{"compound": "TiNbS₃Te", "space_group": "P3m1", "method": "PBE+D3(BJ)", "mean atomic volume [A^3/atom]": 20.0}
{"compound": "β-Ti₃Au", "space_group": "Pm-3n", "method": "GGA-PBEsol", "mean atomic volume [A^3/atom]": 16.0, "experiment": "volume = 16.54 Å³/atom (diffraction)"}
{"compound": "hcp elemental ruthenium", "method": "GFN1-xTB (tight binding)", "mean atomic volume [A^3/atom]": 14.1, "experiment": "volume = 13.55 Å³/atom (diffraction)"}
{"compound": "disodium metasilicate (Na₂SiO₃)", "space_group": "Cmc2₁", "method": "PET-MAD-S 1.6 (machine-learned potential)", "mean atomic volume [A^3/atom]": 12.7, "experiment": "volume = 12.58 Å³/atom (diffraction)"}
{"compound": "SnCdSTe", "space_group": "R3m", "method": "rev-vdW-DF2", "mean atomic volume [A^3/atom]": 26.2}
{"compound": "Na₂Fe₅Bi", "space_group": "Cmcm", "method": "GGA-PBE", "mean atomic volume [A^3/atom]": 17.7}
{"compound": "InGa₂As₃", "space_group": "Imm2", "system": "+4.5% axial strain in the [001] direction", "method": "SevenNet-0 (machine-learned potential)", "mean atomic volume [A^3/atom]": 26.0}
{"compound": "WMoO₆", "space_group": "P4/nmm", "system": "(001) in-plane biaxial strain of +3%", "method": "GGA-PBEsol", "mean atomic volume [A^3/atom]": 14.5}
{"compound": "beta-caesium chloride", "system": "+0.5% axial strain in the [111] direction", "method": "GGA-PBEsol", "mean atomic volume [A^3/atom]": 41.1, "experiment": "unstrained CsCl (Fm-3m): volume = 43.24 Å³/atom (diffraction)"}
{"compound": "ZnPtO3", "space_group": "Cmcm", "system": "at 6 GPa", "method": "r²SCAN", "mean atomic volume [A^3/atom]": 10.0}
{"compound": "L21 ZrCu₂Al", "method": "EAM (force field)", "mean atomic volume [A^3/atom]": 15.2}
{"compound": "CaSrNb2O6", "space_group": "P4/mmm", "method": "r²SCAN", "mean atomic volume [A^3/atom]": 13.0}
{"compound": "Sn₂GeSiO₈", "space_group": "P3", "method": "GGA-PBEsol", "mean atomic volume [A^3/atom]": 19.8}
{"compound": "Cd₃SeTe₂", "space_group": "Imm2", "method": "bond-order (force field)", "mean atomic volume [A^3/atom]": 31.7}
{"compound": "MgCu2SnTe4", "space_group": "I-4", "method": "SCAN", "mean atomic volume [A^3/atom]": 29.5}
{"compound": "Mg4SnO5", "space_group": "R-3m", "method": "MACE-MPA-0 (machine-learned potential)", "mean atomic volume [A^3/atom]": 10.9}
{"compound": "tungsten(IV) sulfide (WS₂)", "space_group": "P6₃/mmc", "system": "(0001) in-plane biaxial strain of -0.5%", "method": "PET-OMat-S+D3(BJ) (machine-learned potential)", "mean atomic volume [A^3/atom]": 17.5, "experiment": "unstrained WS2 (P63/mmc): volume = 17.68 Å³/atom (diffraction)"}
{"compound": "HfTa₂C₃", "space_group": "P-3m1", "method": "WC", "mean atomic volume [A^3/atom]": 11.4}
{"compound": "MgGeO₂", "space_group": "Cmc2₁", "method": "vdW-DF-cx", "mean atomic volume [A^3/atom]": 12.1}
{"compound": "RuV2WO10", "space_group": "Pmn21", "method": "PET-OMat-S (machine-learned potential)", "mean atomic volume [A^3/atom]": 16.7}
{"compound": "ZrTiSi₂", "space_group": "Pmmm", "method": "GGA-PBE", "mean atomic volume [A^3/atom]": 16.4}
{"compound": "Zn₃S₂Se", "space_group": "P3m1", "system": "(0001) in-plane biaxial strain of -4.5%", "method": "PET-MAD-S 1.6 (machine-learned potential)", "mean atomic volume [A^3/atom]": 19.3}
{"compound": "cobalt diarsenide (CoAs₂)", "space_group": "Pnnm", "method": "RPBE", "mean atomic volume [A^3/atom]": 16.0, "experiment": "CoAs2 (P21/c): volume = 15.42 Å³/atom (diffraction)"}
{"compound": "SnGeSi₂O₈", "space_group": "Immm", "method": "CHGNet 0.3.0 (machine-learned potential)", "mean atomic volume [A^3/atom]": 9.5}